Computed values

| crystal | symmetry | system | method | remark | theoretical energy band gap [eV] | measured |
|---|---|---|---|---|---|---|
| monoclinic LaAuSO2 | P21 | (001) in-plane biaxial strain of -3.6% | GW (G₀W₀@PBE) | - | 2.48 | - |
| GaTaO4 | Pnc2 | - | LAK | - | 4.22 | GaTaO4 (P2/c): band gap 4.61 eV (powder, diffuse reflectance) |
| trigonal Hf2CN4 | P-3m1 | - | evGW0@r2SCAN | - | 3.66 | - |
| orthorhombic ordered Sr2Sb0.75As0.25 | Amm2 | - | rSCAN | - | 0.00 | - |
| orthorhombic YGaAlAs3 | C2221 | using the InGaAlAs3 cell parameters | HSE06 hybrid DFT | - | 1.68 | - |
| tetragonal CaCu2SiO4 | I-42m | - | HSE06 hybrid DFT | doubtful: it relaxed to a cell whose proportions differ from the given one's by over 8% | 2.06 | - |
| monoclinic YNbO4 | P2/c | under uniaxial strain of +1.2% in the [100] direction | HISS | - | 5.88 | unstrained YNbO4 (C2/c): optical gap 4.3 eV (luminescence excitation spectrum) |
| tetragonal ZnSnP2 | P-4m2 | - | evGW@r2SCAN | - | 1.48 | ZnSnP2 (I-42d): band gap 1.62 eV |
| cubic TaRhPtCu | F-43m | - | r2SCAN meta-GGA | - | 0.00 | - |
| monoclinic AgHg2InS4 | Cm | - | HSE06 hybrid DFT | - | 0.71 | - |
| cubic CaAgAs | F-43m | - | HSE06 hybrid DFT | - | 0.29 | - |
| In3AlP3Sb | Cm | on the lattice of Ga3AlP3Sb | DD-r2SCANH | - | 1.06 | - |
| orthorhombic ordered AlP0.75Sb0.25 | Amm2 | under uniaxial strain of -3.6% in the [100] direction | HSE06 hybrid DFT | - | 0.49 | - |
| hexagonal YCu | P63/mmc | using the YPt cell parameters | r2SCAN meta-GGA | - | 0.00 | unstrained YCu (B2 (CsCl type), Pm-3m): band gap 0 eV (a metal, no gap) |
| monoclinic Cu4Hg2SiGeS8 | Pm | under uniaxial strain of +0.5% in the [100] direction | r2SCAN+SOC | - | 0.55 | - |
| Pt2Mo-type VNi2 | Immm | +3% uniaxial strain along [001], other dimensions held | DFT (PBEsol) | - | 0.00 | - |
| tetragonal Fr2MoOBr5 | I4mm | - | r2SCAN meta-GGA | - | 1.40 | - |
| tetragonal ZnIn2GeN4 | I-42m | - | HSE06 hybrid DFT | - | 1.54 | - |
| orthorhombic SrHfO3 | Cmcm | - | DD-r2SCANH | - | 6.70 | SrHfO3 (cubic perovskite, Pm-3m): band gap 6.1 eV |
| CsScGeBr6 | P312 | +3% shear strain between [11-20] and [0001] | r2SCAN meta-GGA | - | 3.03 | - |
| ScSb3Se2Te4 | R3m | - | vdW-DF-cx | - | 0.15 | - |
| orthorhombic TiMo2Ru | Immm | - | r2SCAN+rVV10 | - | 0.00 | - |
| Cu3Co4Ge2 | P-3m1 | - | HISS | - | 0.00 | - |
| orthorhombic BaCaIrAgN | Imma | - | r2SCAN-L | - | 0.00 | - |
| KAu2 | Imma | - | HISS | - | 0.00 | - |
| trigonal Ga2Al2N3P | P3m1 | (0001) in-plane biaxial strain of -0.8% | HSE06 hybrid DFT | - | 0.00 | - |
| BaCu2As2 | P4/mmm | - | rSCAN | - | 0.00 | - |
| orthorhombic ordered Zr0.5Hf0.5N | Pmmn | - | HSE06 hybrid DFT | - | 0.00 | - |
| VWCN | P3m1 | -0.8% uniaxial strain along [11-20] | HSE06 hybrid DFT | - | 0.00 | - |
| monoclinic Ba3SrGe2S8 | Pm | - | B3LYP | - | 3.90 | - |
| tetragonal KNaLi2Se2 | P4mm | - | HSE06 hybrid DFT | - | 3.14 | - |
| monoclinic Rh3Pt6ZnCd2 | C2/m | - | HSEsol | - | 0.00 | - |